First-principles data

PBEsol predicts that Pb3Si2 (space group R-3m, rhombohedral) (using the Sn3Si2 cell parameters) (remark: without LO-TO splitting) has a highest Γ-point phonon frequency of 470 cm^-1. LDA predicts that Ga2O3 (space group R-3, rhombohedral) has a mean atomic volume of 10.2 Å3/atom. When Ga2O3 (C2/m) is measured, the volume is 10.44 Å³/atom (273 K, diffraction).